N4NbZr3 (Cmmm, orthorhombic), substitutional F impurity at the N site (next to 1 Nb and 5 Zr), 1/16 substitution
functional: PW91
density of states N(E) averaged over approximately EF ± 0.4 eV: 0.362 states/eV per atom

diamond (carbon), (1 1 1) slab, hydrogen-terminated film, 6.2 Å thick
functional: PBEsol
ionization energy: 3.84 eV

Cd2IP (P3m1, trigonal), (11-20) slab, 8.7 Å slab
functional: HSE06@PBE
calculated energy band gap: 2.11 eV

NiPtSi2 (Pm, monoclinic), neutral Ni vacancy defect (site 2 of 3), supercell of 24 atoms
functional: r²SCAN+rVV10
density of states N(E) averaged over approximately EF ± 0.4 eV: 0.290 states/eV per atom

Al2AsCaIn (P3m1, trigonal)
functional: revPBE
calculated energy band gap: 0.00 eV

AlCoCu (I4mm, tetragonal), (1 0 0) slab, 4.3 Å slab
functional: MACE-MPA-0 (machine-learned potential)
γ_surf: 1.94 J/m^2

manganese sulfide (MnS) (Fm-3m, cubic)
functional: HSEsol
remark: not the ground state
maximum local spin moment: 4.477 Bohr magnetons
experiment: ordered moment = 4.54 μB (for Mn, at 4.2 K, by neutron diffraction)

ordered Mg0.75Cd0.25O (Pm-3m, cubic)
functional: PBEsol
isotropic shear modulus μ (Hill approximation): 90.05 GPa
modulus of elasticity (Hill average): 226.2 GPa
formation energy referenced to the Fm-3m phases of MgO and CdO: 125.9 meV/atom
Poisson's ratio from the Hill-averaged bulk and shear moduli: 0.256
vL (polycrystal): 7.506 km s⁻¹
aggregate shear-wave velocity VS: 4.298 km s⁻¹

Ge3Si (C2/m), (100) surface, 6.5 Å film, hydrogen-capped
functional: r²SCAN
CBM depth below vacuum: 3.44 eV

ZrGeTe4 (Cmc21), (110) surface, 11.6 Å film
functional: PBE
CBM depth below vacuum: 4.26 eV

CsMgCl3, (11-20) film, about 7 Å thick (on the ordered crystal's own axes)
functional: r²SCAN
CBM depth below vacuum: 1.49 eV

rock-salt titanium nitride (Fm-3m, cubic), substitutional F impurity at the N site, 1/16 substitution
functional: PBE+U
density of states N(E) averaged over approximately EF ± 0.4 eV: 0.396 states/eV per atom